Computed values

When Fe1 H2 In1 S4 [Pm] is calculated with PBE+U, the density of states N(E) averaged over approximately E_F ± 0.4 eV is 0.320 states/eV per atom.

When Cl4 K2 Pd1 [P4/mmm] (ε_biax = +2.4% in the (100) plane) is calculated with r²SCAN, the c lattice constant is 4.175 Å, the ρ is 2.566 g/cm3, the average nearest-neighbor distance is 2.592 Å, the shortest K–neighbor distance in the first coordination shell is 3.254 Å, the largest K–ligand distance in the first coordination shell is 3.296 Å and the strain along the (100) plane normal is -0.895 %. Experiment gives unstrained Cl4 K2 Pd1 (P4/mmm) a = 7.026, c = 4.08 Å (diffraction) and a density of 2.67 g/cm³ (flotation).

We ran r²SCAN on Au1 C4 Co1 [R-3m] and found that its density of states N(E) averaged over approximately E_F ± 0.2 eV is 0.383 states/eV per atom.

When Ni2AgSn [Fm-3m] (+3% uniaxial strain along [111], other dimensions held) is calculated with MS2, the density of states N(E) averaged over approximately E_F ± 0.2 eV is 0.544 states/eV per atom and the mean Fermi velocity ⟨v_F⟩ is 6.454 10⁵ m/s.

When a 2D sheet of In6 S1 Se5 is calculated with MS2, the conduction band minimum below the vacuum level is 4.26 eV.

We ran optB88-vdW on Si4 Ti2 V1 Zr1 [Cmmm] and found that its density of states N(E) averaged over approximately E_F ± 0.2 eV is 0.630 states/eV per atom.

When Hf2Ni2GeSi3 [Pm] (+2% uniaxial strain along [100]) is calculated with GGA-PBE, the cell length a is 5.639 Å, the cell parameter along the b axis is 3.667 Å, the c lattice constant is 6.377 Å, the ρ is 7.950 g/cm3, the average nearest-neighbor distance is 2.435 Å and the shortest Si–neighbor distance in the first coordination shell is 2.297 Å.

When S2 Zr1 [P-3m1] is calculated with optB88-vdW, the lowest zone-centre optic mode frequency (negative when imaginary) is 144.3 cm⁻¹.

When ordered W0.5Mo0.5Se0.5Te1.5 [P3m1] (ε_biax = -3% in the (0001) plane) is calculated with rev-vdW-DF2, the strain along the (0001) plane normal is 1.532 %.

We ran DFT-LDA on S2 Si1 Ti1 [Pmm2] (remark: doubtful: it includes the strain energy of another functional's geometry) and found that its formation enthalpy is -0.82 eV per atom.

We ran RPBE on As1 Ga2 N1 [P3m1] (lattice fixed to that of Ga2NP) and found that its density of states N(E) averaged over approximately E_F ± 0.2 eV is 0.129 states/eV per atom.

When Fe1 Mn3 [Pmmm] is calculated with DFT-LDA (remark: doubtful), the calculated energy gap is 0.00 eV.

When SnO2 [P6222] is calculated with MACE-MPA-0+D3(BJ) (machine-learned potential), the mean atomic volume is 22.5 Å³ per atom. In experiments on SnO2 (P42/mnm), the volume is 11.91 Å³/atom (diffraction).

When As1 Lu1 O6 Pb2 [P4/mmm] (P = 5 GPa) is calculated with r²SCAN, the volume change is -3.159 %.

When ordered Sn0.5Ge0.5Sb2Te4 [Cm] (ε_biax = -1.2% in the (001) plane) is calculated with PET-OMat-S+D3(BJ) (machine-learned potential), the mean atomic volume is 31.7 Å³ per atom.

We ran PET-OMat-S+D3(BJ) (machine-learned potential) on Br2 Cl2 Nb1 [Cm] and found that its mean atomic volume is 27.2 Å³ per atom.

When Fe1 Ni3 Pt3 Ti1 [P-4m2] is calculated with MACE-MPA-0 (machine-learned potential), the lowest zone-centre optic mode frequency (negative when imaginary) is 91.87 cm⁻¹.

When W2PtNi [Pmmm] (+0.5% biaxial strain in the (001) plane) is calculated with EAM (force field), the mean atomic volume is 15.3 Å³ per atom.

We ran GGA-PBE on Ag1 In2 [R-3m] and found that its calculated energy gap is 0.00 eV. Experiment gives Ag1 In2 (C16, I4/mcm) a band gap of 0 eV (a metal, no gap).

When Hf2Mo2C3N [R3m] is calculated with PET-MAD-S 1.6 (machine-learned potential) (remark: without LO-TO splitting), the ω_max(Γ) is 626 cm⁻¹.

When Al2 Co1 Cu1 [P4/mmm] is calculated with MACE-MPA-0 (machine-learned potential) (remark: without LO-TO splitting), the ω_max(Γ) is 346 cm⁻¹.

We ran DFT-LDA on Ag1 Al1 S1 Se1 [I2_12_12_1] and found that its mean atomic volume is 21.7 Å³ per atom.

When I4 S1 Sb4 Se3 [Pm] is calculated with PBEsol+D3(BJ) (remark: doubtful: it includes the strain energy of another functional's geometry), the formation enthalpy is -0.60 eV per atom.

When rock-salt CaS [Fm-3m] (-0.75% biaxial strain in the (001) plane) is calculated with PBE0, the calculated smallest valence-to-conduction band gap at the same k-point is 5.024 eV. Experiment gives unstrained CaS (NaCl type, Fm-3m) a smallest direct gap of 5.34 eV (single crystal, 2 K, direct gap at X point).

We ran GGA-PBEsol on rhombohedral BaTiO3 [R3m] (remark: doubtful: it includes the strain energy of another functional's geometry) and found that its relative energy vs. the Pm-3m polymorph is -1.65 meV per atom.

When Co2 Cu1 [P-3m1] is calculated with GGA-PBEsol, the mean atomic volume is 10.7 Å³ per atom.

When zinc-blende GaSb [F-43m] (+3% uniaxial strain along [110], other dimensions held) is calculated with MACE-MPA-0 (machine-learned potential) (remark: without LO-TO splitting), the ω_max(Γ) is 194 cm⁻¹. When unstrained GaSb (zinc blende, F-43m) is measured, the highest zone-centre phonon is 225.6 cm⁻¹ (Raman scattering).

We ran r²SCAN on Cs1 I3 Mn1 [P6_3/mmc] (ε_biax = +3% in the (0001) plane) and found that its cell length a is 8.534 Å, its c lattice constant is 6.894 Å, its ρ is 4.342 g/cm3, its average nearest-neighbor distance is 3.188 Å, its shortest Mn–neighbor distance in the first coordination shell is 2.918 Å and its largest Mn–ligand distance in the first coordination shell is 2.918 Å. Experimentally, unstrained Cs1 I3 Mn1 (P63/mmc) has a = 8.19, c = 6.958 Å (diffraction).

We ran r²SCAN on alpha-cristobalite SiO2 [P41212] and found that its isotropic shear modulus μ (Hill approximation) is 42.41 GPa, its Hill-averaged Young's modulus is 64.61 GPa, its elastic tensor component C11 is 57.21 GPa, its elastic tensor component C12 is 4.70 GPa, its elastic tensor component C13 is -9.06 GPa and its elastic tensor component C33 is 46.73 GPa. When SiO2 (P41212) is measured, the shear modulus is 39.1 GPa (α-cristobalite, 298 K, isotropic average), the Young's modulus is 65 GPa (low cristobalite, 296 K), the C11 is 59.4 GPa (Brillouin scattering), the C12 is 3.8 GPa (Brillouin scattering), the C13 is -4.4 GPa (Brillouin scattering) and the C33 is 42.4 GPa (single crystal, Brillouin scattering).

We ran GGA-PBEsol on Bi1 Li2 Nb1 O6 [P4/m] and found that its mean atomic volume is 12.0 Å³ per atom.

We ran PBE+U+D3(BJ)-ATM on O4 Sn3 Zn1 [I4mm] (-1% strain applied along the [001] axis) and found that its directional harmonic mean hole mass ⟨1/m_h*⟩⁻¹ is 1.218 m₀, its E(ε) − E(0) is 0.192 meV per atom and its uniaxial stress (tension positive) is -0.332 GPa.

We ran GGA-PBEsol on O1 S1 V1 [Pmn2_1] and found that its magnetic moment is 0.22 Bohr magnetons per atom.